| formula | space group | case | experimental value | functional | remark | result |
|---|---|---|---|---|---|---|
| ordered PtSi<sub>0.25</sub>Ge<sub>0.75</sub> | Pm | +1% biaxial strain in the (010) plane, other dimensions held | - | DFT-PBEsol | - | average DOS within approximately ±0.2 eV of the Fermi level 0.253 states/eV per atom; strain energy 3.298 meV/atom; mean biaxial stress (tension positive) 3.473 GPa |
| CaF<sub>2</sub> | P4<sub>2</sub>/mnm | - | CaF2 (Fm-3m): band gap 12.5 eV | GW (G0W0@PBEsol) | - | calculated band gap 10.32 eV |
| alpha-SnO | P4/nmm | - | volume 18.13 Å³/atom (296 K, diffraction) | DFT (LDA) | - | cell volume per atom 16.7 Å^3/atom |
| CaMg2Br6 | - | sheet | - | PBEsol+D3 | - | electron affinity χ 2.84 eV |
| CaCd2P2 | P-3m1 | +1% biaxial strain in the (0001) plane | unstrained CaCd2P2 (CaAl2Si2 type, P-3m1): density 4.87 g/cm³ (X-ray density, X-ray diffraction); unstrained CaCd2P2 (P-3m1): a = 4.277, c = 7.031 Å (diffraction) | DFT-PBEsol | - | lattice constant a 4.295 Å; c-axis length 6.882 Å; density 4.938 g cm⁻³; average nearest-neighbor distance 2.689 Å; d<sub>min</sub>(Ca–first shell) 2.973 Å; distance from Ca to its farthest first-shell neighbor 2.973 Å |
| Sr<sub>4</sub>Cl<sub>5</sub>F<sub>3</sub> | P-43m | - | - | DFT (r2SCAN) | - | electron effective mass 0.46 m0 |
| Li<sub>4</sub>TaCo<sub>3</sub>O<sub>8</sub> | R-3m | - | - | DFT-PBEsol | - | maximum local spin moment 2.671 μB |
| ScHfFe<sub>4</sub> | F-43m | +3% biaxial strain in the (110) plane | - | DFT-PBEsol | doubtful | strain energy 20.23 meV/atom |
| HfNiSi | F-43m | - | - | GW (G0W0@PBE) | - | calculated band gap 1.32 eV |
| AuGaSSe | - | nanosheet | - | PBE+D4 | - | average DOS within approximately ±0.2 eV of the Fermi level 0.655 states/eV per atom |
| CoPt<sub>2</sub>Ni | Pmmm | -1.5% biaxial strain in the (001) plane | - | DFT-PBEsol | - | cell volume per atom 12.6 Å^3/atom |
| ordered Ba<sub>0.5</sub>Sr<sub>0.5</sub>TiO<sub>3</sub> | Fm-3m | +0.75% biaxial strain in the (111) plane | - | DFT-PBEsol | - | cell volume per atom 12.4 Å^3/atom |